First-principles data

GeSi3 [Fmm2] / DFT-PBEsol / average volume per atom 22 Å³/atom
Si5Ge3 [P-43m] / GFN1-xTB (tight binding) / average volume per atom 23 Å³/atom
Ta4RhAl11 [C222] / DFT-PBE / average volume per atom 16 Å³/atom
Y2AlAs3 [P-6m2] / DFT-PBEsol / average volume per atom 22 Å³/atom
TaNi3Cu3Ga [Pmmm], at a pressure of 8 GPa / optB88-vdW / average volume per atom 12 Å³/atom
NiCu3Al4 [P4/mmm] / PET-OMat-S (machine-learned potential) / average volume per atom 13 Å³/atom
MgCd5Se6 [P3m1] / DFT (r2SCAN) / average volume per atom 28 Å³/atom
Pb2Si3C4Ge [P3m1], (0001)-plane biaxial strain: +0.75% / rev-vdW-DF2 / average volume per atom 15 Å³/atom
cubic double perovskite barium magnesium tungstate, (001)-plane biaxial strain: -0.8% / CHGNet 0.3.0 (machine-learned potential) / average volume per atom 14 Å³/atom; vs experiment: unstrained Ba2MgWO6 (Fm-3m): volume 13.35 Å³/atom (diffraction)
Ga2AlNAs2 [I-4m2] / DFT (LDA) / average volume per atom 18 Å³/atom
La2Ag3Pd3Al4 [Amm2], -1.6% biaxial strain in the (100) plane / DFT-PBE / average volume per atom 19 Å³/atom
indium bismuthide [R-3m] / DFT-PBEsol / average volume per atom 28 Å³/atom; vs experiment: InBi (P4/nmm): volume 29.88 Å³/atom (diffraction)